Simulation summary

15R-ZnS, at 3 GPa by GGA-PBEsol → average volume per atom 18.5 Å3/atom [lab value: ZnS (15-layer polytype, R3m) at ambient pressure: volume = 19.85 Å³/atom (diffraction)]
ordered TiGe0.25Si1.75 in C2, +2% uniaxial strain along [001] by LDA (remark: doubtful: the average over energy may be far from the value at the Fermi level itself, and can even change the other way) → near-Fermi-level density of states (DOS, window half-width ≈ 0.4 eV) 0.365 states/eV per atom
Nb1 Ru2 Ti1 in P4/mmm, -1% biaxial strain in the (001) plane by GGA-PBEsol → near-Fermi-level density of states (DOS, window half-width ≈ 0.2 eV) 0.892 states/eV per atom, Fermi velocity averaged over the Fermi surface 3.523 10⁵ m/s, ΔE vs. the undeformed cell 1.870 meV per atom, mean in-plane stress σ_∥ (positive = tensile) -1.825 GPa
AlP5N6 in P-6m2 by PBE+D3(BJ) → near-Fermi-level density of states (DOS, window half-width ≈ 0.4 eV) 0.283 states/eV per atom
Cu1 Zr2 in I4/mcm by PET-OMat-S (machine-learned potential) → heat of formation -0.12 eV per atom [lab value: Cu1 Zr2 (I4/mmm): formation enthalpy = -32.85 kJ/mol (high-temperature calorimetry)]
Cl1 N1 Sr2 in R-3m by r²SCAN → heat of formation -1.70 eV per atom
Cu1 Mg1 in Pm-3m, +2.25% shear strain between [001] and [110] by PET-OMat-S (machine-learned potential) → ΔE vs. the undeformed cell 1.456 meV per atom, shear stress τ 1.336 GPa
ordered Si0.5Ge0.5 in Pmma, -1% biaxial strain in the (010) plane by GGA-PBE → average volume per atom 21.7 Å3/atom
CsCl-type YZn, -1% biaxial strain in the (111) plane by GGA-PBE → frequency of the lowest Γ-point optical mode (negative values denote imaginary frequencies) 152.8 cm⁻¹
Ni8Ge3Si5 in Pm, -0.75% biaxial strain in the (001) plane by LDA → near-Fermi-level density of states (DOS, window half-width ≈ 0.4 eV) 0.289 states/eV per atom
stishovite (SiO2) in P42/mnm, +4.5% uniaxial strain along [110] by CHGNet 0.3.0 (machine-learned potential) → ΔE vs. the undeformed cell 21.52 meV per atom, tension-positive uniaxial stress 18.75 GPa
B1 LaSb, -1% biaxial strain in the (001) plane by WC+SOC (remark: doubtful) → near-Fermi-level density of states (DOS, window half-width ≈ 0.2 eV) 0.157 states/eV per atom
Ga2 In1 O6 Sc1 in R3, -3.6% uniaxial strain along [1-100] by GGA-PBEsol → average volume per atom 10.8 Å3/atom
Al1 Cu1 N2 Rb1 in P-4m2 by GGA-PBE → calculated energy gap 0.00 eV
ordered Hf0.5Zr0.5S2 in P-3m1, -3% uniaxial strain along [1-100] by GGA-PBEsol → orientationally averaged effective hole mass (harmonic average) 0.422 m_0
Pb3STe2 in I4/mmm, +2.4% uniaxial strain along [001] by HSE06@PBE → calculated lowest direct bandgap 0.400 eV
Ge1 Sb1 Sc1 Te4 in I-4m2 by LDA → average volume per atom 29.3 Å3/atom
Pt1 Ru3 in Pm-3m by PET-OMAD-S (machine-learned potential) → arithmetic mean of the Voigt and Reuss shear moduli 201.5 GPa, E_VRH 496.7 GPa, elastic stiffness constant C11 540.0 GPa, elastic stiffness constant C12 194.1 GPa, elastic stiffness constant C44 223.2 GPa, ν_H 0.232
ordered Hf0.5Zr0.5B in P4/mmm by GGA-PBE → average volume per atom 14.4 Å3/atom
Li2 Te4 Zn3 in P-43m, +0.8% biaxial strain in the (111) plane by GGA-PBEsol → ΔE vs. the undeformed cell 0.702 meV per atom, mean in-plane stress σ_∥ (positive = tensile) 0.569 GPa
β-Sc by r²SCAN → near-Fermi-level density of states (DOS, window half-width ≈ 0.2 eV) 2.261 states/eV per atom, Fermi velocity averaged over the Fermi surface 2.352 10⁵ m/s, arithmetic mean of the Voigt and Reuss shear moduli 14.79 GPa, E_VRH 40.72 GPa, elastic stiffness constant C11 63.34 GPa, elastic stiffness constant C12 50.84 GPa [lab value: Sc (P63/mmc): shear modulus = 28.8 GPa (296 K, low reliability), Young's modulus = 77.6 GPa (single crystal, Hill average of measured single-crystal constants)]
Ga1 In2 P3 in Imm2, -1.6% uniaxial strain along [010] by PBEsol+D3 → orientationally averaged effective hole mass (harmonic average) 0.159 m_0, ΔE vs. the undeformed cell 1.962 meV per atom, tension-positive uniaxial stress -1.663 GPa
Al1 In3 N6 Sc2 in Fmmm by r²SCAN → CBM effective mass 0.16 m_0
columbite TiO2, +0.8% uniaxial strain along [001] by optB88-vdW → average volume per atom 10.5 Å3/atom [lab value: unstrained TiO2 (P42/mnm): volume = 10.41 Å³/atom (diffraction)]